Calculated properties

## PtLi₈ [I4/mmm, no. 139], biaxial ε_∥ = -1.2%, (001) plane
r²SCAN results
density of states within about 0.2 eV of the Fermi level: 0.370 states/eV per atom

## HfWSi₂C₄ [P3m1, no. 156], ordering with P3m1 symmetry, 10% of pairs unlike
r²SCAN results
energy of formation: -0.02 eV/atom

## zinc(II) sulfide [P3m1, no. 156]
MACE-MPA-0 (machine-learned potential) results
volume: 20.2 Å³/atom
observed: ZnS (16-layer polytype, P63mc): volume = 19.78 Å³/atom (diffraction)

## ZrMoSi [P6̄2m, no. 189]
r²SCAN results
volume: 16.8 Å³/atom

## M'-lutetium orthotantalate
r²SCAN results
energy of formation: -3.55 eV/atom

## OsPd₈ [I4/mmm, no. 139]
PET-OMat-S (machine-learned potential) results
shear modulus (Hill average): 61.54 GPa
Young's modulus (Hill average): 165.1 GPa
elastic constant C11: 274.2 GPa
elastic constant C12: 101.7 GPa
elastic constant C13: 147.2 GPa
elastic constant C33: 224.8 GPa

## TiSiGe [Fdd2, no. 43], +2% [100] uniaxial strain
r²SCAN results
lattice constant a: 5.009 Å
lattice constant b: 8.595 Å
lattice constant c: 8.425 Å
density: 5.441 g/cm³
mean distance to the nearest neighbour: 2.581 Å
shortest distance from Si to its first shell of neighbours: 2.580 Å

## CsNa₂AgO₂ [I4/mmm, no. 139]
LDA results
remark: doubtful
hole mass (harmonic mean over directions): 2.011 m_e

## Rb₂SiSb₂ [Ibam, no. 72], biaxial ε_∥ = +1%, (010) plane
SOGGA results
volume: 38.4 Å³/atom

## C13H10N4S5 [C2]
PET-OMat-S+D3(BJ) (machine-learned potential) results
remark: without LO-TO splitting
top optical phonon: 3210 cm-1

## Sc3AuGa3Ge2 [P-62m]
MACE-MPA-0 (machine-learned potential) results
remark: without LO-TO splitting
top optical phonon: 222 cm-1

## C₁₀H₈Cl₂CuI₂N₂ [P1̄, no. 2]
r2SCAN+D3(BJ) results
lattice constant a: 4.037 Å
lattice constant b: 8.369 Å
lattice constant c: 10.06 Å
density: 2.701 g/cm³
mean distance to the nearest neighbour: 1.341 Å
shortest distance from C to its first shell of neighbours: 1.080 Å
observed: a = 4.01, b = 8.489, c = 10.14 Å (single crystal, 120 K, single-crystal X-ray diffraction, on the paper's own axes)

## Pb3SnSe4 [C2/m], at 3 GPa
GFN1-xTB (tight binding) results
volume: 24.3 Å³/atom

## MoNi₂Cu [I4/mmm, no. 139]
MACE-MPA-0 (machine-learned potential) results
bulk modulus: 227 GPa

## Sr₂ScAuO₆ [Fm3̄m, no. 225]
HSE06 results
volume: 12.9 Å³/atom

## TiSn₄C₅ [P3m1, no. 156]
r2SCAN+rVV10 results
onset of strong absorption (10 per μm): 2.307 eV
reflectance at 589 nm: 33.64 %
refractive index at 589 nm: 3.752
extinction coefficient at 589 nm: 0.187
refractive index at 193 nm: 2.187
extinction coefficient at 193 nm: 2.134